NeRh34S30 [Pm-3m, #221], treated as non-magnetic
functional: r2SCAN
ΔHf: -0.51 eV atom⁻¹

2H-ScCuO2 [P63/mmc, #194]
functional: r2SCANh
volume per atom: 12.7 Å³/atom
experimental value: volume = 12.77 Å³/atom (100 K, diffraction)

BaIn6Sn [P4/mmm]
functional: r2SCAN
ΔHf: -0.30 eV atom⁻¹

RuYCaSrO6 [P21, #4]
functional: r2SCAN
bulk modulus B: 150 GPa

SrCaSi [Pnma], (001) surface
functional: r2SCAN
surface energy per unit area: 0.70 J/m^2

Cu5LaSi3 [Pnma, #62]
functional: a learned potential, on slabs that it relaxed and DFT didn't
area-weighted surface energy of the Wulff shape (MLIP-relaxed slabs, no DFT relaxation): 1.544 J/m^2
fractional contribution of the dominant facet family to the Wulff surface area, using MLFF-relaxed rather than DFT-relaxed slabs: 33 %
equilibrium crystal shape (ECS) flatness (slabs relaxed by ML potential, not DFT): 1.03
equilibrium crystal shape (ECS) elongation from MLFF-relaxed slabs without DFT relaxation: 1.04
equilibrium morphology sphericity (slabs optimised by ML potential, not by DFT): 0.97

Hg3Mg8PbSe12 [P1, #1]
functional: HSEsol
net magnetic moment μ: 0.00 μ_B/atom

Sc3YO6 [Ia-3, #206], O self-interstitial
functional: r2SCAN
interstitial oxygen binding energy: -1.29 eV
relaxation volume Ω_rel of an interstitial oxygen atom: 7.7 Å3
net cell magnetic moment change ΔM for one added O atom: 0.00 μB

CoYGe [Pnma, #62]
functional: r2SCAN+rVV10
bulk modulus B: 97 GPa

Ga2Se3 [R-3m, #166]
functional: HSE06
calculated lowest direct bandgap: 0.55 eV
experimental value: Ga2Se3 (α, sphalerite, F-43m): smallest direct gap = 2.1 eV

CrCd11Hg12O24 [C2/m, #12], (010) surface
functional: r2SCAN
surface energy per unit area: 0.58 J/m^2

SrCu2S2 [I41/amd]
functional: HSE06
calculated lowest direct bandgap: 3.07 eV

α-B2O3 [P3121]
functional: r2SCAN
hole polaron level above the VBM: 2.21 eV
energy gain upon hole self-trapping: 0.83 eV

Ga2Ti [I41/amd, #141], (116) surface
functional: RPBE
RPBE adsorption energy of O: -1.43 eV
CO adsorption energy using the revised PBE functional of Hammer, Hansen and Nørskov: -1.38 eV
energy of adsorption of O minus that of CO using the Hammer–Hansen–Nørskov revised PBE (RPBE) functional: -0.05 eV

Ba8Sr7TcO32 [P1, #1]
functional: r2SCAN
ΔHf: -1.99 eV atom⁻¹

Ga3Pd2Sr [Cmcm, #63]
functional: r2SCAN
net magnetic moment μ: 0.00 μ_B/atom

Ni2Si3 [P63/mmc, #194], (10-13) surface
functional: r2SCAN
remark: on (10−13), with the saddle 0.32 eV below the gas
r²SCAN barrier height Eb for dissociative chemisorption of gaseous H2O: 0.00 eV

double perovskite WMgBa2O6, (110) surface
functional: band alignment in G0W0 (on r2SCAN's bands)
remark: about 1.9 eV less on a face of like energy
E_vac − E_VBM (G0W0, lowest-energy surface): 7.30 eV
G0W0 electron affinity: 2.51 eV

CaMgPd [Pnma], (210) surface, slab: large
functional: RPBE
RPBE adsorption energy of O: -1.56 eV

NbLa2O5 [C2/m, #12]
functional: an optimally tuned hybrid with spin-orbit coupling
calculated band-gap energy: 2.05 eV

Hf5Ga2C3 [R-3m], (01-12) surface
functional: r2SCAN
surface energy per unit area: 2.01 J/m^2

Pd9Ca2As3 [C2/c, #15], interstitial Fe
functional: r2SCAN
remark: with the framework broken
interstitial iron binding energy: -1.06 eV

CrSO4F [C2/c, #15]
functional: r2SCAN+U
maximum atomic magnetic moment μ_max: 2.39 μB
μ_0M_s: 0.00 T
energetic preference for ferromagnetism over the lowest-lying alternative ordering: -4 meV per magnetic atom

RuYO4 [Pc, #7]
functional: HSE06
calculated band-gap energy: 2.03 eV

Ag3Cd2F7 [Cmc21]
functional: r2SCAN+rVV10
net magnetic moment μ: 0.00 μ_B/atom

BaTeS3 [Pnma, #62]
functional: DD-RSH-CAM
calculated electronic band gap from the dielectric-dependent range-separated hybrid DD-RSH-CAM: 3.13 eV

V8Zn16Bi7LaO48 [P1, #1]
functional: r2SCAN
ΔHf: -2.00 eV atom⁻¹

La3Si [P42/n], (210) surface
functional: PBEsol
work function: 2.97 eV

ZrGeTe [P4/nmm, #129], (001) surface
functional: r2SCAN+rVV10
work function: 4.82 eV

KPaO3 [Pm-3m]
functional: r2SCAN
remark: no self-trapped carrier was found
energy gain upon hole self-trapping: 0.00 eV

Zn2PN3 [Cmc21, #36]
functional: r2SCAN
calculated band-gap energy: 3.12 eV
experimental value: band gap = 4.2 eV (powder, N K-edge X-ray emission and absorption spectroscopy)

Nb3N [Pnma]
functional: r2SCAN
r2SCAN-calculated hydrogen adsorption energy ΔE_H: -1.20 eV